tetragonal ZrTi4N5 in I4/m, molybdenum atom occupying a titanium lattice site, 1/16 substitution by r2SCAN meta-GGA -> density of states within about 0.4 eV of the Fermi level 0.403 states/eV per atom
cubic Ca2Si in Fm-3m by DFT-LDA -> volume 29 Å³/atom
(001)-oriented orthorhombic ZrTi2N3 surface in Immm, 4.6 Å thin film by DFT (PBEsol) -> density of states within about 0.2 eV of the Fermi level 0.530 states/eV per atom
cubic NiCu2 in Fm-3m by r²SCAN+rVV10 -> formation energy 0.5 eV/atom
2H-MoS2, neutral interstitial sulfur, supercell size: 24 atoms by HSE06@PBE (remark: doubtful: the cells may differ in a second way, such as a distortion that only some of them made, so their differences needn't come from the stated change) -> calculated widest gap near the Fermi level 1.015 eV, calculated gap between filled and empty levels 1.015 eV
orthorhombic Na2Li2AgCl3Br2 in Imm2 by r2SCAN meta-GGA (remark: doubtful) -> hole mass (harmonic mean over directions) 1.775 m_e
cubic ReSTe in F-43m by LAK (remark: doubtful: it includes the strain energy of another functional's geometry) -> formation energy -0.4 eV/atom
cubic BaCl2 in Fm-3m by r2SCAN meta-GGA -> lattice constant a 7.334 Å, density 3.506 g/cm³, mean distance to the nearest neighbour 3.176 Å, shortest distance between two atoms 3.176 Å [experiment: a = 7.311 Å (fluorite); BaCl2 (Pnma): density = 3.8 g/cm³ (specific gravity)]
rock-salt RbBr in Fm-3m, (110) surface, 4.8 Å film by PBE0@PBE -> ionization potential 7.0 eV
(10-10)-oriented wurtzite ZnSe surface, 13.8 Å thin film by DFT (PBEsol) -> surface energy 0.4 J/m2 [experiment: ZnSe (F-43m): surface energy = 0.6 J/m² ((110) face, fracture energy, fracture experiments)]
SnSiO4, (010) slab, approximately 10 Å in thickness, {110}-oriented with respect to the parent tetragonal axes by DFT (PBEsol) -> ionization potential 7.1 eV
InGa2Al3As2P4 in Cm by DFT (PBEsol) -> formation energy -0.4 eV/atom
(11-20)-oriented rhombohedral RuIr surface in R-3m, 4.1 Å thin film by revPBE -> work function 4.5 eV
tetragonal La2SbF2Cl in P4mm by DFT (PBE) -> lattice constant a 4.365 Å, lattice constant c 7.120 Å
(100)-oriented tetragonal Hf2Pd surface in I4/mmm, 9.8 Å thin film by DFT (PBE) -> work function 3.7 eV
CrGaS2Br2 in Pmm2 by DFT-LDA -> magnetic moment 0.5 μB/atom
TiGeO4 in I41/a, (001) surface, 7.7 Å film by HSE06 hybrid DFT -> ionization potential 8.8 eV
(10-10)-oriented trigonal Mg2SnS3 surface in P-3m1, 6.6 Å thin film by r2SCAN meta-GGA -> mean distance to the nearest neighbour 2.431 Å, distance between the film's outermost nuclei 7.174 Å, shortest distance between two atoms 2.391 Å
trigonal Pd4Te5Se3 in P3m1 by DFT (PBEsol) -> volume 22 Å³/atom
MnCoP in Pnma, (010) surface, 3.4 Å film by DFT-LDA -> magnetic moment 1.1 μB/atom
c-TiS2 by PET-MAD-S 1.6 (machine-learned potential) -> volume 20 Å³/atom [experiment: TiS2 (C2/m): volume = 39.12 Å³/atom (diffraction)]
(11-20)-oriented hexagonal CoTe surface in P6_3/mmc, 7.9 Å thin film by DFT (PBE) -> surface energy 0.5 J/m2
(010)-oriented monoclinic AgAl3 surface in C2/m, 4.4 Å thin film by DFT (PBE) -> work function 4.2 eV
orthorhombic SiGeO4 in C222_1 by HSE06 hybrid DFT (remark: doubtful: it includes the strain energy of another functional's geometry) -> energy of mixing from SiO2 and GeO2 in the P41212 structure 14.72 meV/atom
rhombohedral Ge2S3Se in R-3m by DFT-LDA -> Poisson's ratio (Hill average) 0.286, longitudinal speed of sound in a polycrystal 4.559 km/s, transverse speed of sound in a polycrystal 2.498 km/s, elastic Debye temperature 309.0 K
trigonal ZrNb5CN5 in P3m1 by DFT (PBEsol) -> lattice constant a 3.004 Å, lattice constant c 16.47 Å
monoclinic WMoS2Te2 in Cm, ultrathin sheet, 1L by HSE06@PBE -> calculated band gap 1.5 eV
(100)-oriented orthorhombic CuAs2 surface in Pnnm, 7.1 Å thin film by DFT (PBE) -> work function 4.2 eV
trigonal NaAg3C2O6 in P-3m1 by MACE-MPA-0+D3(BJ) (machine-learned potential) (remark: doubtful: the cell and its end members may not have kept one structure) -> energy of mixing from Na2CO3 and Ag2CO3 in the P63/mmc structure -11.14 meV/atom
W2C in P-31m, neutral W vacancy, 27-atom cell, W-rich by r2SCAN meta-GGA -> formation energy 1.4 eV
MgZn4SeTe4 in Imm2 by DFT (PBEsol) -> hole mass (harmonic mean over directions) 0.232 m_e
orthorhombic ScVSi2 in Pmc2_1 by PET-OMat-S (machine-learned potential) -> volume 15 Å³/atom